Calculated properties

Formula & Space group & Functional & Formation enthalpy [eV atom⁻¹] & lab value \\
\hline
rock-salt AgF & Fm-3m & BEEF-vdW, with its ensemble's spread & -1.10 & formation enthalpy -48.5 kcal/mol (NaCl type, 298 K) \\
calcium magnesium orthosilicate olivine & - & DFT-r2SCAN & -3.23 & formation enthalpy -2251 kJ/mol, or -3.3329 eV/atom (monticellite, 298 K) \\
Li$_2$Se$_4$SnZn & Pc & r2SCAN+rVV10, corrected for spin-orbit coupling & -0.93 & - \\
CaCuO$_7$P$_2$ & P2$_1$/c & DFT-HSE06 & -2.35 & - \\
O$_8$Te$_3$Zr & Ia$\bar{3}$ & DFT-HSE06 & -1.63 & - \\
Ruddlesden-Popper Ba$_3$S$_7$Zr$_2$ & P4$_2$/mnm & DFT-PBE & -1.91 & - \\
LaTi2Al20 & Fd-3m & r2SCAN+D4 & -0.25 & - \\
iridarsenite (iridium diarsenide) & P2$_1$/c & r2SCAN, corrected for spin-orbit coupling & -0.55 & - \\
PRbSe$_6$ & Pca2$_1$ & r2SCANh & -0.43 & - \\
sulvanite-type copper niobium sulfide & - & r2SCANh & -0.76 & - \\
plumbous fluoride & Fm$\bar{3}$m & BLYP & -2.49 & formation enthalpy -676.13 kJ/mol (beta) \\
smithsonite (zinc(II) carbonate) & - & optB86b-vdW & -1.54 & formation enthalpy -812.78 kJ/mol (298.15 K) \\
S$_3$SnTl$_2$ & C2/m & DFT (LDA) & -0.36 & - \\
iridium disulphide & Pnma & BEEF-vdW, with its ensemble's spread & -0.36 & formation enthalpy -138 kJ/mol \\
NaO$_{10}$Te$_4$Y & P4$_2$/nbc & DFT-PBEsol & -1.63 & - \\
EuB6 & Pm-3m & revPBE+D3 & -0.50 & - \\
Fe2MnSi & Fm-3m & r2SCAN+rVV10 & -0.21 & - \\
stannite Cu2CdSnSe4 & I-42m & r2SCAN0 & -0.57 & - \\
O$_{11}$Pr$_2$Te$_4$ & C2/c & r2SCAN+D4 & -1.99 & - \\
9R-BaRuO3 & R-3m & BLYP & -1.90 & - \\
zinc-blende gallium monoarsenide & F$\bar{4}$3m & PBE+D3 & -0.31 & formation enthalpy -71 kJ/mol (298 K) \\
Ag$_2$NbP$_2$S$_8$ & Pnma & LAK & -0.54 & - \\
SrO2 & I4/mmm & optB88-vdW & -2.19 & formation enthalpy -641.42 kJ/mol, or -2.216 eV/atom (298 K) \\
Ta2AlC MAX phase & P63/mmc & HSE06, corrected for spin-orbit coupling & -0.65 & - \\
1T-germanium(II) iodide & - & DFT-PBEsol & -0.34 & formation enthalpy -92 kJ/mol (298 K) \\
hexagonal tantalum diboride & - & r2SCAN-L & -0.60 & formation enthalpy -209.2 kJ/mol (hexagonal, 298 K) \\
dimanganese silicate olivine & - & MS2 & -2.12 & formation enthalpy -1730.5 kJ/mol (298 K) \\
CePt & Cmcm & DFT-PBEsol & -0.96 & formation enthalpy -207.6 kJ/mol (298 K, high temperature calorimetry) \\
LaOs2 & P63/mmc & PET-MAD (a learned potential that was trained on r2SCAN), at its own relaxed structure and not DFT's & -0.04 & - \\
cotunnite-type tin dichloride & Pnma & PET-MAD (a learned potential that was trained on r2SCAN), at its own relaxed structure and not DFT's & -1.15 & formation enthalpy -325.1 kJ/mol (298 K, tabulated standard enthalpy of formation) \\
FeB-type zirconium monosilicide & - & vdW-DF-cx & -1.00 & formation enthalpy -37 kcal/mol (FeB type, 298 K) \\
2H-tungsten(IV) selenide & - & rVV10 & -0.45 & formation enthalpy -185.3 kJ/mol (298 K) \\